Calculated properties

At the PBEsol level, monoclinic YScIn₂N₄ (P2/m) shows a theoretical lowest direct bandgap of 2.134 eV.

According to HSE06@PBE, a 2D sheet of PbO (-3% uniaxial strain in its plane, at right angles to a shortest lattice vector) has a theoretical energy band gap of 3.56 eV.

According to PBEsol, tetragonal Fe₆PdNi (P4/mmm) has a density of states within about 0.2 eV of the Fermi energy of 0.942 states/eV per atom, a DOS spin polarization near E_F of -63.37 % and a largest local magnetic moment (spin contribution) of 2.732 μB.

According to WC, cubic MgPt (P2₁3) has a density of states within about 0.2 eV of the Fermi energy of 0.408 states/eV per atom.

According to SCAN, KLiNb2O6 (R3m) (+0.8% biaxial strain in the (0001) plane) has a strain energy of 0.864 meV/atom and an average in-plane normal stress (+ tensile, − compressive) of 1.268 GPa.

According to PBEsol, orthorhombic ZrP₂S₆ (Fdd2) (+2.4% biaxial strain in the (100) plane, other dimensions held) has an electron effective mass of 1.59 m_e.

According to rev-vdW-DF2, tetragonal HfZrO₄ (P4̄m2) (-1.5% biaxial strain in the (001) plane) has a strain energy of 9.061 meV/atom and an average in-plane normal stress (+ tensile, − compressive) of -8.957 GPa.

At the PBE level, tetragonal Fe₈Co₇Ni (P4/mmm) (at 3 GPa) shows a largest local magnetic moment (spin contribution) of 2.801 μB.

According to revPBE, orthorhombic BaCaTi₂O₆ (Amm2) has an enthalpy of formation of -3.09 eV per atom.

According to HSE06@PBE, cubic CsGeI3 (Pm-3m) has a theoretical lowest direct bandgap of 0.841 eV. In the lab, CsGeI3 (R3m) shows a band gap of 1.6 eV.

According to PBE+D3(BJ), ScInSiS (P3m1) has a volume of 23.9 Å³/atom.

At the BLYP+D3 level, rhombohedral Al₂InGaO₆ (R3) shows a volume of 10.3 Å³/atom.